Calculated properties

According to r²SCAN+D3(BJ), Se3 Zr1 in P2$_{1}$/m (+3% equibiaxial strain in (001)) (remark: without LO-TO splitting) has a highest zone-center phonon of 307 cm-1. In experiments on unstrained Se3 Zr1 (Se3 Zr1 type, P21/m), the highest zone-centre phonon is 302 cm⁻¹ (Ag mode, Se-Se pair stretch, Raman).
According to GGA-PBEsol, F6 Fe1 Li1 in P312 has a formation energy of -2.11 eV/atom.
At the HSE06+BSE level, Li1 O1 in P$\bar{6}$m2 (shear strain of +1.5% between the [0001] and [11$\bar{2}$0] directions) shows a binding energy of the lowest direct exciton of 2.580 eV.
At the r²SCAN level, Mo1 O6 Ti1 V2 in R3 (-2.4% equibiaxial strain in (11$\bar{2}$0)) (remark: doubtful) shows a magnetic moment of 0.20 μB/atom.
At the HISS+SOC level, Ba1 O4 Y2 in Fd$\bar{3}$m shows a bulk modulus of 117 GPa.
According to r²SCAN, As1 Ga5 P2 Sb2 in R3m has a formation energy of -0.32 eV/atom.
According to PET-OMat-S (machine-learned potential), Hf1 N4 V1 Zr2 in I4/mmm (remark: not the ground state) has an elastic constant C44 of 99.08 GPa, a Poisson's ratio (Hill average) of 0.275, a longitudinal speed of sound in a polycrystal of 6.977 km/s, a transverse speed of sound in a polycrystal of 3.890 km/s and an elastic Debye temperature of 572.9 K.
At the DFT-LDA level, B1 InP (-2.25% axial strain along [111] at fixed cross-section) (remark: without LO-TO splitting) shows a highest zone-center phonon of 192 cm-1. Experimentally, unstrained InP (zinc blende (B3), F-43m) has a highest zone-centre phonon of 306.9 cm⁻¹ (confocal micro-Raman).
According to r²SCAN, Ba1 Cu1 La1 O4 in I4mm (+2% equibiaxial strain in (001)) (remark: doubtful: two programs disagree under PBEsol) has a longest distance from Cu to its first shell of neighbours of 2.167 Å.
At the GGA-PBEsol level, CuAgSiSe3 in P21 shows a computed band gap of 0.46 eV.
According to WC, MoP2 in C2/m (-3% biaxial strain in the (001) plane) has an energy relative to the unstrained cell of 31.73 meV/atom and a mean in-plane stress, positive in tension of -12.39 GPa.
At the r²SCAN level, RuCuAl4 in P3m1 shows a density of 5.159 g/cm³, a mean distance to the nearest neighbour of 2.619 Å, a lattice constant a of 2.778 Å, a lattice constant c of 13.12 Å and a mean distance from the Ru site to its 12 nearest neighbours of 2.685 Å.
According to r²SCAN, Nb2 Ni1 Ru1 in P4/mmm has a density of states within about 0.2 eV of the Fermi level of 0.854 states/eV per atom and a mean Fermi velocity of 5.102 10⁵ m/s.
According to GGA-PBEsol, Ga3 P1 Sb2 in I$\bar{4}$m2 (at a pressure of 1.5 GPa) has a volume of 24.9 Å³/atom.
At the r²SCAN level, NbAs2 in P6422 shows a volume of 16.8 Å³/atom. In experiments on NbAs2 (C2/m), the volume is 18.01 Å³/atom (295 K, diffraction).
At the DFT-LDA level, Y2InGaSe in Cm shows a density of states within about 0.4 eV of the Fermi level of 0.246 states/eV per atom.
According to rVV10, CO2 in P42/mnm (at 4 GPa) (remark: without LO-TO splitting) has a highest zone-center phonon of 2284 cm-1. In experiments on CO2 (alpha-CO2 (cubic), Pa-3), the highest zone-centre phonon is 2344 cm⁻¹ (film, 65 K, infrared transmission spectroscopy).
According to HSE, CuIn in P63/mmc (-3% uniaxial strain along [1-100]) (remark: doubtful: the k-mesh, or the interpolation on it, may be too coarse) has a lowest optical phonon at the zone centre (negative if imaginary) of 100.9 cm⁻¹.
At the r²SCAN level, MgNi2AuN in P4/mmm shows a lattice constant a of 3.810 Å, a lattice constant c of 4.137 Å, a density of 9.751 g/cm³ and a mean distance to the nearest neighbour of 2.096 Å.
According to GGA-PBEsol, Cd2 Hg2 S2 Se1 Te1 in Pm has a volume of 28.0 Å³/atom.
At the PET-OMat-S (machine-learned potential) level, C3 Si2 Zr1 in Imm2 shows a shear modulus (Hill average) of 76.05 GPa, a Young's modulus (Hill average) of 199.5 GPa, a Poisson's ratio (Hill average) of 0.311, a longitudinal speed of sound in a polycrystal of 8.198 km/s, a transverse speed of sound in a polycrystal of 4.290 km/s and an elastic Debye temperature of 619.2 K.
According to HSE, Al3 Ir2 Pd1 Ti3 in P$\bar{6}$2m has a volume of 15.1 Å³/atom.
At the r²SCAN+D3(BJ) level, Ag1 Al1 O2 in P3m1 shows a formation energy of -2.15 eV/atom.
At the HSE level, Pb2SeTe in Pmm2 (+0.8% uniaxial strain along [010]) shows a lowest optical phonon at the zone centre (negative if imaginary) of -51.14 cm⁻¹.
At the DFT-LDA level, Si5 Sn1 in Imm2 (ε_[001] = -3%, uniaxial) shows an energy relative to the unstrained cell of 6.284 meV/atom and a uniaxial stress, positive in tension of -2.963 GPa.
At the PET-OMat-S (machine-learned potential) level, Ca1 Ga1 Si1 Zn2 in I4mm shows a shear modulus (Hill average) of 42.24 GPa, a Young's modulus (Hill average) of 103.3 GPa, an elastic constant C11 of 115.6 GPa, an elastic constant C12 of 26.42 GPa, an elastic constant C13 of 34.98 GPa and an elastic constant C33 of 137.3 GPa.
According to r²SCAN, stannite Cu$_{2}$HgGeS$_{4}$ (shear strain of +2.25% between the [001] and [110] directions) has a mean distance to the nearest neighbour of 2.303 Å, a shortest distance from S to its first shell of neighbours of 2.251 Å and a longest distance from S to its first shell of neighbours of 2.579 Å.
According to r²SCAN, Cd2 Rb2 Sn1 Te4 in C2/m has a volume of 36.9 Å³/atom.
According to GGA-PBEsol, Ba1 I1 N1 Sr1 in P6$_{3}$mc has an elastic constant C33 of 82.98 GPa, an elastic constant C44 of 21.74 GPa, a Poisson's ratio (Hill average) of 0.281, a longitudinal speed of sound in a polycrystal of 3.671 km/s, a transverse speed of sound in a polycrystal of 2.025 km/s and an elastic Debye temperature of 220.6 K.
According to r²SCAN, Ga1 Ir2 Mn1 in P4/mmm has a computed band gap of 0.00 eV.
At the evGW0@PBEsol level, Hg1 Na2 Se2 in I4/mmm (-0.8% equibiaxial strain in (001)) shows a computed smallest direct gap of 3.054 eV.
At the optB88-vdW level, ZrO2 in R-3m shows a computed band gap of 3.97 eV. In experiments on ZrO2 (P21/c), the band gap is 5.5 eV.